Computed values

## SnMgAu2Sr (space group I-4m2, no. 119)
r²SCAN+SOC results
volume: 24.0 Å^3/atom

## Hf3Zr2SSe9 (space group P3m1)
vdW-DF2 results
volume: 27.9 Å^3/atom

## Zn6AgZr2 (space group P6/mmm, no. 191)
SG4 results
ΔHf: -0.20 eV/atom

## HgZr2ScN (space group P4/mmm, no. 123)
rev-vdW-DF2 results
ΔHf: -1.04 eV/atom

## CaPbF6 (calcium hexafluoroplumbate(IV)) (space group Fm-3m, no. 225), at 8 GPa
SCAN+rVV10 results
volume: 17.9 Å^3/atom

## SnZrSr2O6 (space group C2/m, no. 12)
DFT (PBEsol) results
computed Eg^dir: 3.978 eV

## Ba2GaAl (space group R3m)
DFT (PBEsol) results
remark: doubtful
bare in-plane plasma frequency ωp,ab: 1.612 eV

## La2Ag5PtAl4 (space group Cmmm)
PET-OMat-S (machine-learned potential) results
transverse elastic wave velocity in the polycrystal: 2.147 km/s
ΘD (elastic): 262.6 K

## PtLaSiN (space group P4/nmm, no. 129)
PET-OMat-S (machine-learned potential) results
C44: 76.08 GPa
ν_VRH: 0.328
longitudinal wave speed cL in a polycrystal: 4.799 km/s
transverse elastic wave velocity in the polycrystal: 2.427 km/s
ΘD (elastic): 315.5 K

## hexagonal cadmium(II) sulfide, -1% uniaxial strain parallel to [1-100]
PET-OMat-S (machine-learned potential) results
strain energy: 0.386 meV/atom
uniaxial stress (tension positive): -0.474 GPa

## Cs2La2SSe3 (space group P3m1), +1.5% biaxial strain in the (0001) plane
HSE12 results
computed electronic band gap: 3.37 eV

## AgPCO (space group P21/m)
HSE06+D3 results
volume: 20.9 Å^3/atom

## GaSnAgF6 (space group P3, no. 143), (0001) biaxial strain, ε = -1.5%
SevenNet-l3i5 (machine-learned potential) results
volume: 14.9 Å^3/atom

## Al4Ni3Fe (space group P4/mmm, no. 123), (100) biaxial strain, ε = +2.4%
hybrid DFT (HSE06) results
lowest Γ-point phonon frequency excluding acoustic modes (imaginary reported as negative): 119.2 cm⁻¹

## Al2LiHf3 (space group P4/mmm, no. 123)
DFT (PBEsol) results
computed electronic band gap: 0.00 eV

## Zr4AgZn (space group P4/mmm)
DFT (LDA) results
volume: 19.5 Å^3/atom

## In2Ge2S7 (space group Fd-3m, no. 227)
DFT (r2SCAN) results
D_calc: 4.411 g/cm^3
nearest-neighbor distance averaged over all atoms: 2.454 Å
lattice constant a: 12.18 Å
average distance from the S site to its first coordination shell: 2.448 Å

## KF (space group Fm-3m), -0.8% biaxial strain in the (111) plane
DFT (r2SCAN) results
remark: without LO-TO splitting
highest phonon wavenumber at q = 0 (without LO–TO splitting): 203 cm⁻¹
observed: unstrained KF (Fm-3m): highest zone-centre phonon = 185.8 cm⁻¹

## Pd2YP2 (space group P4/mmm, no. 123)
PET-OMat-S (machine-learned potential) results
volume: 16.6 Å^3/atom

## Sc2Sr3O6 (space group I4/mmm, no. 139), (001) biaxial strain, ε = +1.2%
r²SCAN+rVV10 results
volume: 15.1 Å^3/atom

## CaBe2P2 (space group P-3m1)
HSEsol results
computed Eg^dir: 2.129 eV

## VMoSe4 (space group P-6m2, no. 187)
PBEsol+SOC results
net magnetic moment μ: 0.14 μB/atom

## In2CuPSe2 (space group I-4m2, no. 119)
DFT (PBEsol) results
volume: 24.5 Å^3/atom

## Ru3Si2 (space group P-3m1, no. 164)
DFT (PBEsol) results
electronic density of states near the Fermi level (within about 0.2 eV): 1.033 states/eV per atom
VRH shear modulus G: 70.77 GPa
VRH Young's modulus: 192.9 GPa
C11: 348.3 GPa
C12: 209.4 GPa
C13: 166.4 GPa